Computed values

Crystal, Symmetry, Case, Method, Result, measured
ZnHfPtPd, No. 216, -, GGA-PBEsol, bulk modulus 184 GPa, -
ordered Mg0.2Cd0.8Te, No. 82, -, r2SCAN+D4, mean atomic volume 34.5 Å^3/atom, -
B2PAs, No. 122, -4.5% strain applied along the [110] axis, PBEsol+D3, mean atomic volume 12.0 Å^3/atom, -
HfCuGa5, No. 123, -, HSE, bulk modulus 93 GPa, -
Be2Si2P3As, No. 5, -, r²SCAN, formation energy per atom -0.41 eV per atom, -
CaZn5O6, No. 21, -, GGA-PBEsol, S-wave velocity of the polycrystalline material 2.499 km/s; θ_D from the mean sound velocity 362.2 K, -
TiNiCoAl, No. 216, -, PBEsol+DMFT, maximum long-time d-shell magnetic moment in the paramagnetic phase 0.384 μ_B; largest equal-time local magnetic moment of any d shell 1.592 μ_B; mass enhancement m*/m 1.522, -
Sc3AlO, P63/mmc, -, MACE-MPA-0 (machine-learned potential), second-order elastic constant C44 37.97 GPa; Poisson's ratio (Voigt–Reuss–Hill average) 0.242; aggregate compressional wave velocity V_P 6.746 km/s; S-wave velocity of the polycrystalline material 3.934 km/s; θ_D from the mean sound velocity 502.4 K, -
CaLaS2, No. 166, -, OFR2, density of states N(E) averaged over approximately E_F ± 0.2 eV 0.395 states/eV per atom; average Fermi velocity 5.489 10⁵ m/s, -
TiRhAs, No. 216, -, SCAN, formation energy per atom -1.09 eV per atom, -
Ba2HgO2Br2, C2/m, -1.2% uniaxial strain along [001], r²SCAN, mean atomic volume 26.5 Å^3/atom, -
GaAl2N3, No. 164, -, B3PW91, calculated smallest direct gap 5.836 eV, "GaAl2N3 (alloy, P63mc): band gap = 4.87 eV (film, optical transmittance and reflectance)"